Crystal & Symmetry & Case & Theory & Remark & net magnetic moment μ [μB/atom] & experiment \\
\hline
Ni₃Co₂(1 1 0) surface & I4/mmm, tetragonal & film thickness 5.2 Å & DFT (PBEsol) & - & 1.2 & - \\
CrLaS₃(0 0 1) surface & Pnma, orthorhombic & film thickness 6.5 Å & HISS & - & 0.6 & - \\
LiBa2RuO6 & Fm-3m & (110) surface, 8.5 Å film & DFT (r2SCAN) & - & 0.1 & - \\
MnCs₂Cl₆ & Fm-3m, cubic & - & WC & - & 0.3 & - \\
Cu₂NiCo & R-3m, rhombohedral & - & r2SCAN+SOC & - & 0.5 & - \\
Fe₄YbGe₂(1 0 0) surface & P4₂/mnm, tetragonal & film thickness 7.1 Å & HSE03 & - & 1.5 & - \\
CdVO3 & Pnma & - & hybrid DFT (HSE06) & - & 0.2 & net moment = 0.2 μB/atom (roughly, at 2 K, by SQUID magnetometry, on a polycrystal) \\
AlCo₃(1 1 0) surface & Fm-3m, cubic & film thickness 7.9 Å & DFT (PBEsol) & - & 1.0 & - \\
NdRbS₂(11-20) surface & R-3m, rhombohedral & film thickness 4.1 Å & DFT (r2SCAN) & - & 0.8 & - \\
CoMgCa₂S₄ & Pmm2, orthorhombic & - & DFT (PBEsol) & - & 0.1 & - \\
Ni₅Pd₄CoFe & Cm, monoclinic & - & hybrid DFT (HSE06) & doubtful: the cells may be in different spin or electronic states, so their differences needn't come from the stated change & 1.1 & - \\
Mn2FeGe & F-43m & (110) surface, 4.0 Å film & hybrid DFT (HSE06) & - & 2.7 & - \\